How well do first-principles methods describe NaSrAs (P-62m)?

Lattice constant c: calculated: PBEsol 4.556 Å | experiment: 4.585 Å (diffraction)
Volume: calculated: r2SCAN+rVV10 26.69 Å³/atom; MACE-MPA-0 (machine-learned potential) 27.4 Å³/atom; PBE 27.56 Å³/atom; r2SCAN 27.05 Å³/atom; PET-MAD-S 1.6 (machine-learned potential) 27.04 Å³/atom; HSEsol 26.4 Å³/atom; HSE06 27.09 Å³/atom; AFQMC on the volume (with the RPA's size correction and r2SCAN+rVV10's curve) 26.88 Å³/atom; rev-vdW-DF2 27.13 Å³/atom; PBEsol 26.5 Å³/atom | experiment: 27.04 Å³/atom (diffraction)
Lattice constant a: calculated: PBEsol 7.774 Å | experiment: 7.829 Å (diffraction)